First-principles data

With DFT (LDA), we obtain for Be3Mn4Si3O12S (P-43n, #218) a spin moment of Mn of 3.76 μB.

Calculations on pyrite-type MnSe2 with r2SCAN+D4 yield a spin moment of Mn of 4.32 μB. Experimentally, it has an ordered moment of 5 μB (cubic, for Mn, 4.2 K).

Calculations on Pb2MnO4 (P-421c, #114) with HSEsol yield a spin moment of Mn of 2.54 μB.

With BLYP, we obtain for Mn3B4 (Immm) a spin moment of Mn of 1.76 μB. As measured, it has an ordered moment of 2.92 μB (powder, for Mn, Mn at 2(c) site, neutron diffraction).

With DFT (LDA), we obtain for hexagonal Mn3Ge (P63/mmc) a spin moment of Mn of 1.46 μB. As measured, it has an ordered moment of 2.4 μB (D0_19, for Mn, 77 K, composition Mn3.4Ge).

Calculations on Mn5Si3O12 (Ia-3d, #230) with B3LYP yield a spin moment of Mn of 4.38 μB.

Calculations on Heusler Ru2MnSi (Fm-3m, #225) with MS2 yield a spin moment of Mn of 2.97 μB.

Calculations on Mn15Si26 (I-42d, #122) with BLYP yield a spin moment of Mn of 0.19 μB.

Calculations on BaMn2P2 (I4/mmm) with RPBE yield a spin moment of Mn of 3.21 μB. In experiments on it, the ordered moment is 4.2 μB (ThCr2Si2-type tetragonal, powder, for Mn, neutron diffraction).

Calculations on h-LuMnO3 (P63cm, #185) with vdW-DF3-opt2 yield a spin moment of Mn of 3.02 μB. Experimentally, it has an ordered moment of 3.7 μB (hexagonal, for Mn, 4.2 K).

Calculations on L12 Mn3Ir (Pm-3m) with DFT-PBEsol yield a spin moment of Mn of 2.31 μB. When it is measured, the ordered moment is 2.6 μB (L12 (AuCu3 type), for Mn).

With vdW-DF-cx, we obtain for spinel MnCr2S4 a spin moment of Mn of 3.78 μB and a spin moment of Cr of 2.51 μB. In the lab, MnCr2S4 (Fd-3m) shows an ordered moment of 4.7 μB (for Mn, at 4.2 K, by neutron diffraction) and an ordered moment of 3 μB (for Cr, at 4.2 K, by neutron diffraction).

With DFT-r2SCAN, we obtain for spinel MnFe2O4 a spin moment of Mn of 3.69 μB and a spin moment of Fe of 3.87 μB. Experimentally, it has an ordered moment of 4.6 μB (spinel, for Mn, 4.2 K, tetrahedral A site, neutron diffraction) and an ordered moment of 4.6 μB (spinel, for Fe, 4.2 K, octahedral B site, neutron diffraction).

With B3LYP, we obtain for hexagonal MnPtGa (P63/mmc, #194) a spin moment of Mn of 4.25 μB.

With optB86b-vdW, we obtain for MnB4 (P21/c, #14) a spin moment of Mn of 0.00 μB.

Calculations on MnBr2 (P-3m1, #164) with r2SCAN0 yield a spin moment of Mn of 4.61 μB. As measured, it has an ordered moment of 5 μB (CdI2 type, for Mn).

Calculations on CsMnBr3 (P63/mmc) with r2SCAN+D4 yield a spin moment of Mn of 4.47 μB. Experimentally, it has an ordered moment of 3.5 μB (CsNiCl3 type, for Mn, 4.5 K).

With AM05, we obtain for Heusler Mn2VAl a spin moment of Mn of 1.26 μB and a spin moment of V of 0.58 μB. Experiment gives it an ordered moment of 1.5 μB (for Mn, give or take 0.3, by neutron diffraction) and an ordered moment of 0.9 μB (for V, by neutron diffraction).

Calculations on MnPSe3 (R-3) with DFT-HSE06 yield a spin moment of Mn of 4.51 μB. Experiment gives it an ordered moment of 3.6 μB (for Mn, 1.5 K, neutron powder diffraction).

With BLYP, we obtain for Cu2MnAl Heusler alloy a spin moment of Mn of 3.39 μB. When it is measured, the ordered moment is 4 μB (Heusler, for Mn).

Calculations on 2-MnP4 (P-1, #2) with DFT-PBE yield a spin moment of Mn of 0.00 μB.

Calculations on hexagonal Mn5Si3 (P63/mcm, #193) with optB88-vdW yield a spin moment of Mn of 2.61 μB. When it is measured, the ordered moment is 2.3 μB (for Mn, the largest of the sites' moments).

Calculations on Heusler Ru2MnGa (Fm-3m) with optB88-vdW yield a spin moment of Mn of 2.56 μB.

Calculations on CdI2-type MnI2 with B3LYP (remark: it relaxed far from the starting structure) yield a spin moment of Mn of 4.61 μB. As measured, it has an ordered moment of 4.6 μB (CdI2 type, for Mn, helimagnetic phase).